Simulation summary

orthorhombic Ca₃Sn₂O₇ (Cmc2₁) was studied in G0W0 with the Bethe-Salpeter equation (from r2SCAN), where its computed optical bandgap at the G0W0/BSE level equals 4.67 eV, its energy of the lowest-lying direct excitonic state at the G₀W₀+BSE level equals 4.73 eV and its computed exciton binding energy Eb accounted for in the optical band gap equals 0.40 eV. calcite-type AlBO₃ was studied in G0W0 with the Bethe-Salpeter equation (from r2SCAN) (remark: estimated for the indirect exciton, with the direct one at 8.24 eV), where its computed optical bandgap at the G0W0/BSE level equals 8.11 eV. Within G0W0 with the Bethe-Salpeter equation (from r2SCAN), rhombohedral Y₆WO₁₂ (R-3) is found to have a computed optical bandgap at the G0W0/BSE level of 3.99 eV, an energy of the lowest-lying direct excitonic state at the G₀W₀+BSE level of 4.05 eV and a computed exciton binding energy Eb accounted for in the optical band gap of 1.21 eV. cubic ordered CdSe₀.₂₅S₀.₇₅ (P-43m) was studied in G0W0 with the Wannier-Mott model (from r2SCAN) (remark: with the binding by the Wannier-Mott model), where its computed optical bandgap at the G0W0/BSE level equals 2.09 eV and its energy of the lowest-lying direct excitonic state at the G₀W₀+BSE level equals 2.09 eV. CsSmSiS4 (P212121) was studied in G0W0 with the Bethe-Salpeter equation (from r2SCAN) (remark: 4f levels left out), where its computed optical bandgap at the G0W0/BSE level equals 4.09 eV, its energy of the lowest-lying direct excitonic state at the G₀W₀+BSE level equals 4.12 eV and its computed exciton binding energy Eb accounted for in the optical band gap equals 0.67 eV. Experiment gives HfSiO4 (amorphous) a band gap of 6.0 eV. Within G0W0 with the Bethe-Salpeter equation (from r2SCAN), tetragonal HfSiO₄ (I4₁/amd) (remark: estimated for the indirect exciton, with the direct one at 7.40 eV) is found to have a computed optical bandgap at the G0W0/BSE level of 7.02 eV. Within G0W0 with the Wannier-Mott model (from r2SCAN), monoclinic Ag₂HgGeSe₃S (Cm) (remark: with the binding by the Wannier-Mott model) is found to have a computed optical bandgap at the G0W0/BSE level of 0.73 eV and an energy of the lowest-lying direct excitonic state at the G₀W₀+BSE level of 0.73 eV. Within G0W0 with the Bethe-Salpeter equation (from r2SCAN), trigonal Cs₂HfF₆ (P-3m1) is found to have a computed optical bandgap at the G0W0/BSE level of 9.27 eV, an energy of the lowest-lying direct excitonic state at the G₀W₀+BSE level of 9.27 eV and a computed exciton binding energy Eb accounted for in the optical band gap of 2.73 eV. As measured, KLaTiO4 (P4/nmm) has a band gap of 4.09 eV (powder). KLaTiO4 (P4/nmm) was studied in G0W0 with the Bethe-Salpeter equation (from r2SCAN) (remark: estimated for the indirect exciton, with the direct one at 4.28 eV), where its computed optical bandgap at the G0W0/BSE level equals 4.15 eV. As measured, ZnMoO4 (P2/c) has a band gap of 3.22 eV (wolframite). Within G0W0 with the Bethe-Salpeter equation (from r2SCAN), wolframite-type ZnMoO₄ is found to have a computed optical bandgap at the G0W0/BSE level of 3.28 eV, an energy of the lowest-lying direct excitonic state at the G₀W₀+BSE level of 3.28 eV and a computed exciton binding energy Eb accounted for in the optical band gap of 0.37 eV. tetragonal RbZn₄P₃ (P4/mmm) was studied in G0W0 with the Wannier-Mott model (from r2SCAN) (remark: with the binding by the Wannier-Mott model), where its computed optical bandgap at the G0W0/BSE level equals 1.03 eV. tetragonal Ti₃Sn₂O₁₀ (P4₂/mnm) was studied in G0W0 with the Bethe-Salpeter equation (from r2SCAN), where its computed optical bandgap at the G0W0/BSE level equals 3.28 eV, its energy of the lowest-lying direct excitonic state at the G₀W₀+BSE level equals 3.28 eV and its computed exciton binding energy Eb accounted for in the optical band gap equals 0.38 eV. Experimentally, GaAs0.5P0.5 (alloy, F-43m) has a band gap of 2.0 eV (300 K). CuAu-ordered GaAs₀.₅P₀.₅ was studied in G0W0 with the Wannier-Mott model (from r2SCAN) (remark: with the binding by the Wannier-Mott model), where its computed optical bandgap at the G0W0/BSE level equals 2.03 eV. trigonal ZrGe₂O₆ (P-31m) was studied in G0W0 with the Bethe-Salpeter equation (from r2SCAN) (remark: estimated for the indirect exciton, with the direct one at 5.36 eV), where its computed optical bandgap at the G0W0/BSE level equals 5.15 eV. rhombohedral MgZrO₃ (R-3) was studied in G0W0 with the Bethe-Salpeter equation (from r2SCAN), where its computed optical bandgap at the G0W0/BSE level equals 5.97 eV, its energy of the lowest-lying direct excitonic state at the G₀W₀+BSE level equals 5.98 eV and its computed exciton binding energy Eb accounted for in the optical band gap equals 1.06 eV. Experimentally, HfO2 (phase not stated) has a band gap of 5.5 eV (approximate). Within G0W0 with the Bethe-Salpeter equation (from r2SCAN), cotunnite HfO₂ is found to have a computed optical bandgap at the G0W0/BSE level of 5.08 eV, an energy of the lowest-lying direct excitonic state at the G₀W₀+BSE level of 5.08 eV and a computed exciton binding energy Eb accounted for in the optical band gap of 0.28 eV. As measured, PdSeO3 (P21/m) has an optical gap of 2.71 eV (nanostructure, 2 layers, UV-vis absorption). monoclinic PdSeO₃ (C2/m) was studied in G0W0 with the Bethe-Salpeter equation (from r2SCAN), where its computed optical bandgap at the G0W0/BSE level equals 1.61 eV, its energy of the lowest-lying direct excitonic state at the G₀W₀+BSE level equals 1.61 eV and its computed exciton binding energy Eb accounted for in the optical band gap equals 0.57 eV. orthorhombic NdNb₂O₆F (Imma) was studied in G0W0 with the Bethe-Salpeter equation (from r2SCAN) (remark: estimated for the indirect exciton, with the direct one at 3.75 eV; 4f levels left out), where its computed optical bandgap at the G0W0/BSE level equals 3.52 eV. cubic Cd₃BeTe₄ (P-43m) was studied in G0W0 with the Wannier-Mott model (from r2SCAN) (remark: with the binding by the Wannier-Mott model), where its computed optical bandgap at the G0W0/BSE level equals 2.36 eV and its energy of the lowest-lying direct excitonic state at the G₀W₀+BSE level equals 2.36 eV. Within G0W0 with the Bethe-Salpeter equation (from r2SCAN), monoclinic NaInSi₂O₆ (C2/c) (remark: estimated for the indirect exciton, with the direct one at 6.46 eV) is found to have a computed optical bandgap at the G0W0/BSE level of 6.32 eV. When Sr2Si5N8 (Pmn21) is measured, the optical gap is 4.68 eV (at an unstated temperature, by diffuse reflection, on a powder). orthorhombic Sr₂Si₅N₈ (Pmn2₁) was studied in G0W0 with the Bethe-Salpeter equation (from r2SCAN), where its computed optical bandgap at the G0W0/BSE level equals 4.63 eV, its energy of the lowest-lying direct excitonic state at the G₀W₀+BSE level equals 4.66 eV and its computed exciton binding energy Eb accounted for in the optical band gap equals 0.47 eV. tetragonal Zn₃BeSe₄ (I-42m) was studied in G0W0 with the Wannier-Mott model (from r2SCAN) (remark: with the binding by the Wannier-Mott model), where its computed optical bandgap at the G0W0/BSE level equals 3.35 eV and its energy of the lowest-lying direct excitonic state at the G₀W₀+BSE level equals 3.35 eV. Within G0W0 with the Wannier-Mott model (from r2SCAN), tetragonal MgZrN₂ (I4₁/amd) (remark: with the binding by the Wannier-Mott model) is found to have a computed optical bandgap at the G0W0/BSE level of 1.61 eV and an energy of the lowest-lying direct excitonic state at the G₀W₀+BSE level of 1.61 eV. Cd2BeO3 (Cmc21) was studied in G0W0 with the Wannier-Mott model (from r2SCAN) (remark: estimated for the indirect exciton, with the direct one at 2.56 eV, and with the binding by the Wannier-Mott model), where its computed optical bandgap at the G0W0/BSE level equals 2.27 eV.